Computed values

| crystal | space group | case | method | remark | K_0 [GPa] | experiment |
|---|---|---|---|---|---|---|
| Cr₂RhPt | Cmmm | - | PBEsol | not the ground state; doubtful | 292 | - |
| UWN₄ | P4/mmm | - | SevenNet-l3i5 (machine-learned potential) | doubtful: the cell is unstable against strain in DFT | 290 | - |
| Sc₃Au₂Zn₂Ge₂ | Cm | - | SevenNet-0 (machine-learned potential) | - | 96 | - |
| TiNbCo₅Pt | Pmm2 | - | PET-OMat-S (machine-learned potential) | - | 192 | - |
| AuAg | I4₁/amd | initial structure Fddd | PBEsol | - | 146 | - |
| Ru₂CoPt₄Al | P4/mmm | - | PBEsol | not the ground state | 266 | - |
| V₂Au | C2/m | - | PBEsol | - | 191 | - |
| InAl₃N₃As | Cm | - | PBEsol | doubtful: the cell may not be fully relaxed | 53 | - |
| TaFeIrNi | Pmmm | - | PET-OMat-S (machine-learned potential) | - | 208 | - |
| Ti₃PbO | Cmcm | - | SevenNet-0 (machine-learned potential) | doubtful: it relaxed to a cell whose proportions differ from the given one's by over 8% | 128 | - |
| VPd₃ | P6₃/mmc | - | SevenNet-0 (machine-learned potential) | - | 170 | VPd3 (I4/mmm): bulk modulus = 180.3 GPa (ultrasonic sound velocities at 10 MHz) |
| MnZnCd₂In₃ | C2/m | - | MACE-MPA-0 (machine-learned potential) | - | 46 | - |
| Pd₄FeNi₄ | I4/mmm | - | SevenNet-0 (machine-learned potential) | - | 166 | - |
| HfSn₂O₆ | P3̄1m | - | r2SCAN | - | 210 | - |
| NbW₂MoSe₈ | P3m1 | - | r2SCAN+rVV10 | - | 51 | - |
| SC16 gallium arsenide | - | - | optPBE-vdW | - | 55 | GaAs (zincblende, F-43m): bulk modulus = 75.5 GPa (300 K) |
| TaCu₂ | Immm | - | PET-OMat-S (machine-learned potential) | doubtful: it relaxed to a cell whose proportions differ from the given one's by over 8% | 165 | - |
| Cu₂CoAlO₄ | P3̄m1 | - | CHGNet 0.3.0 (machine-learned potential) | - | 143 | - |
| Sc₂GeO₄ | Fd3̄m | - | PBEsol | doubtful: the cell is unstable against strain in DFT | 141 | - |
| Mn₅Al₆ | Immm | - | r2SCAN | - | 100 | - |
| Ta₄V₃ | P6/mmm | - | PBEsol | - | 206 | - |
| Hf₃Si₅Ge | C2 | - | PBEsol | - | 145 | - |
| Fe₃GaCd₂ | P4/mmm | - | r2SCAN | - | 114 | - |
| RhAl (rhodium aluminide) | P2₁3 | at the lattice parameters of PdAl | PBEsol | - | 157 | - |
| Pd₂BiTe | P6̄m2 | - | MACE-MPA-0 (machine-learned potential) | - | 82 | - |
| NaAlTiSe4 | I-4 | - | SevenNet-l3i5+D3(BJ) (machine-learned potential) | - | 20 | - |
| Ti₄VIn₃ | I4/mmm | - | r2SCAN | - | 118 | - |
| TaV2Nb2Si10 | I4/mmm | - | MACE-MPA-0 (machine-learned potential) | - | 199 | - |
| B2 VRu | Pm3̄m | - | BEEF-vdW | - | 246 | - |
| InNiSb | F-43m | - | SevenNet-0 (machine-learned potential) | - | 87 | - |
| IrCo₆Pt | P6̄m2 | - | PBEsol | - | 242 | - |
| D1a WNi₄ | - | - | PBEsol | - | 266 | - |